NbPdSi [Pnma]
functional: PBEsol+DMFT
maximum long-time d-shell magnetic moment in the paramagnetic phase: 0.137 μ_B
max. instantaneous d moment: 1.742 μ_B
quasiparticle mass enhancement 1/Z: 1.103

Sn3S3Se2Te [P3m1, no. 156], +0.8% equibiaxial strain in (0001)
functional: rev-vdW-DF2
remark: doubtful: the average over energy may be far from the value at the Fermi level itself, and can even change the other way
DOS near E_F (about ±0.2 eV): 0.184 states/eV per atom

Nb4MoIr3 [I4/mmm]
functional: rev-vdW-DF2
remark: doubtful: it includes the strain energy of another functional's geometry
formation enthalpy: -0.28 eV per atom

tetragonal CHN, pressurized to 0.5 GPa
functional: rVV10
calculated smallest valence-to-conduction band gap at the same k-point: 6.262 eV

ZnCd2Mg3Se6 [P3m1, no. 156]
functional: PBEsol
volume per atom: 26.2 Å³/atom

ZrMoSi [Pnma]
functional: r2SCAN
formation enthalpy: -0.77 eV per atom

TiFeO3 [R3c]
functional: PBEsol
formation enthalpy: -2.27 eV per atom
lab value: TiFeO3 (R-3): formation enthalpy = -1237 kJ/mol (298 K, Kubaschewski's thermochemical tables)

RuY2LiO6 [C2/m, no. 12]
functional: r2SCAN
remark: doubtful
conduction-band effective mass: 1.69 m_0

URb2Br6 [Fm-3m, no. 225]
functional: PBEsol+SOC
highest spin moment of any atom: 1.658 μ_B
largest magnitude of the atomic orbital moment μ_L: 3.252 μ_B

Hf5Se4 [I4/m, no. 87]
functional: r²SCAN-L
DOS near E_F (about ±0.2 eV): 0.452 states/eV per atom

NiPdPtFe [Pmm2, no. 25], -3.6% equibiaxial strain in (100)
functional: PBEsol
volume per atom: 12.7 Å³/atom

SnRaCl6 [R-3, no. 148]
functional: HSE06
calculated VBM–CBM gap: 4.05 eV

h-BN, -3.6% [1-100] uniaxial strain
functional: rev-vdW-DF2
volume per atom: 8.7 Å³/atom
lab value: unstrained BN (P63/mmc): volume = 9.04 Å³/atom (diffraction)

BiCdBaNa [P4/nmm, no. 129]
functional: PBEsol
volume per atom: 32.2 Å³/atom

Al4CoU [P-62m, no. 189]
functional: r2SCAN
remark: doubtful
magnetic moment per atom: 0.37 μB per atom

InGaAlN3 [I4mm]
functional: r²SCAN-L
volume per atom: 11.0 Å³/atom

1T''-VTe2
functional: r²SCAN+D3(BJ)
volume per atom: 24.3 Å³/atom

GaCu3 [Pm-3m, no. 221]
functional: vdW-DF3-opt1
volume per atom: 12.1 Å³/atom

delafossite InAgO2
functional: PBEsol
length of lattice vector a: 3.286 angstrom
cell parameter along the c axis: 18.82 angstrom
mass density: 7.213 g/cc
avg. NN distance r_NN: 2.090 angstrom
lab value: a = 3.277, c = 18.887 Å (3-layer polytype, powder XRD)

AgOsTaO6 [P312, no. 149], -2% equibiaxial strain in (0001)
functional: OFR2
magnetic moment per atom: 0.22 μB per atom

CrSnInCl6 [P3, no. 143]
functional: HSE06
calculated VBM–CBM gap: 2.68 eV

ordered ScTe0.5Se0.5 [P4/mmm, no. 123]
functional: HSE12
volume per atom: 22.6 Å³/atom

CuAs2O4 [P42/mbc], +1.5% biaxial strain in the (110) plane
functional: PET-OMat-S+D3(BJ) (machine-learned potential)
volume per atom: 15.4 Å³/atom
lab value: unstrained CuAs2O4 (P42/mbc): volume = 14.69 Å³/atom (diffraction)

Ti8Co3Cu5 [P4mm]
functional: r2SCAN
DOS near E_F (about ±0.4 eV): 0.772 states/eV per atom
spin polarization near the Fermi level: -21.33 %
highest spin moment of any atom: 1.617 μ_B